Calculated properties

CsBiMoSe5 (space group P1)
functional: r²SCAN
mass density: 5.22 g/cm^3
formation energy with respect to competing phases: 88 meV/atom
atomisation energy per atom: 3.32 eV/atom

Hf2Co3Al (space group P-3m1, trigonal)
functional: r²SCAN
mass density: 10.80 g/cm^3
formation energy with respect to competing phases: 19 meV/atom
atomisation energy per atom: 5.57 eV/atom
Fermi-level density of states: 0.26 per eV per atom

Cu3SF (space group P-1)
functional: r2SCAN+rVV10
volume: 13.4 A^3/atom

LuThO3F (space group R-3m, rhombohedral)
functional: r²SCAN
theoretical energy band gap: 5.11 eV

AuCrSnTe5 (space group P21/m, monoclinic)
functional: r2SCAN+rVV10
largest atomic magnetic moment: 3.09 Bohr magnetons
saturation magnetization: 0.00 T
magnitude of the spin polarization at the Fermi level: 0.00 %
energy advantage of parallel spin alignment over the best alternative arrangement: -20 meV per magnetic atom

B3NO6 (space group C2, monoclinic)
functional: r²SCAN
volume: 21.4 A^3/atom

CaTlInSb2 (space group R-3m, rhombohedral)
functional: r2SCAN+rVV10
volume: 32.6 A^3/atom

Al3NbO6 (space group Cmcm, orthorhombic)
functional: r²SCAN
ΔE_f: -3.08 eV/atom

ScF3 (space group P6322, hexagonal)
functional: r²SCAN
total magnetic moment per atom: 0.00 μB per atom

TcSi (space group P213, cubic)
functional: r²SCAN
mass density: 7.84 g/cm^3
atomisation energy per atom: 5.99 eV/atom
Fermi-level density of states: 0.682 per eV per atom
expt.: density 7.848 g/cm³ (X-ray)

Li17Mg5Mn4N16 (space group P1, triclinic)
functional: r2SCANh
ΔE_f: -0.63 eV/atom

SrCO3 (space group P63/m, hexagonal)
functional: r²SCAN
ΔE_f: -2.35 eV/atom
expt.: SrCO3 (strontianite, Pnma): formation enthalpy -2.532 eV/atom (298 K)

CrTaO4 (space group Pmmm, orthorhombic)
functional: r²SCAN
ΔE_f: -2.66 eV/atom

Al2SiO5 (space group C2/c, monoclinic)
functional: r²SCAN
theoretical energy band gap: 6.89 eV
expt.: Al2SiO5 (Pnma): band gap 9.1 eV (single crystal, XPS valence edge plus core-level electron energy loss onset)

BaFe2Ge2 (space group I4/mmm)
functional: r²SCAN
volume: 21.7 A^3/atom

Zn2GeO3 (space group P21, monoclinic)
functional: r²SCAN
volume: 13.5 A^3/atom

Mg2Cd3S5 (space group Cmc21, orthorhombic)
functional: r2SCAN+rVV10
modulus of elasticity in shear: 18 GPa
Young's modulus: 48 GPa

Ba3Zr2S7 (space group P42/mnm, tetragonal)
functional: DD-r2SCANH with spin-orbit coupling
theoretical energy band gap: 1.88 eV
expt.: band gap 1.28 eV (single crystal, 295 K, photoluminescence peak)

MoMn7As6 (space group C2/m, monoclinic)
functional: r2SCAN+rVV10
largest atomic magnetic moment: 3.85 Bohr magnetons
saturation magnetization: 0.00 T
magnitude of the spin polarization at the Fermi level: 0.00 %
energy advantage of parallel spin alignment over the best alternative arrangement: -73.9 meV per magnetic atom

AgMnFeO4 (space group P2/c, monoclinic)
functional: r2SCAN+U
mass density: 5.07 g/cm^3

CsFeO2 (space group Cmce, orthorhombic)
functional: HSE
ΔE_f: -1.73 eV/atom

BeB2C2 (space group Pmmn, orthorhombic)
functional: HSE
theoretical energy band gap: 1.08 eV

BeMoO4 (space group I-4, tetragonal)
functional: derived from the RPA on formation and cohesion (on r2SCAN's orbitals)
RPA formation energy per O atom: -3.32 eV

Rb2HfTeO6 (space group Fm-3m, cubic)
functional: r2SCAN+rVV10
volume: 13.2 A^3/atom

RbSrSb (space group P4/nmm, tetragonal)
functional: G0W0@r2SCAN (with r2SCAN's spin-orbit coupling added)
theoretical direct bandgap E_g,dir (G0W0 with SOC): 2.30 eV
theoretical ΔE_g (direct minus fundamental, SOC-corrected G0W0): 0.00 eV

Ca2La2NiTi2N6 (space group I4/mmm, tetragonal)
functional: r²SCAN
modulus of elasticity in shear: 47 GPa
Young's modulus: 127 GPa

Cu2V2O7 (space group Fdd2)
functional: r²SCAN
bulk elastic modulus: 81 GPa
expt.: Cu2V2O7 (phase not stated): bulk modulus 64 GPa

Zn2SnAs2Te (space group P3m1, trigonal)
functional: r2SCAN+rVV10
modulus of elasticity in shear: 29 GPa
Young's modulus: 75 GPa

MgBe4CN2 (space group R-3m, rhombohedral)
functional: diffusion Monte Carlo on cohesion (with LDA's fixed nodes, against r2SCAN)
diffusion Monte Carlo correction to the cohesive energy: -0.26 eV/atom

LaCoInO5 (space group Pnma, orthorhombic)
functional: r2SCAN+U
remark: the magnetic order is undecided
total magnetic moment per atom: 0.38 μB per atom

W2FePd (space group P-1)
functional: r²SCAN
ΔE_f: -0.03 eV/atom

LuScCr4Si4 (space group P21/m)
functional: PBEsol+DMFT at 600 K with a fixed double counting
smaller of the magnetic-ion shares of the valence and conduction band edge states in DMFT, taken as 0 when no gap exists or a wide band sets it: 0.00 %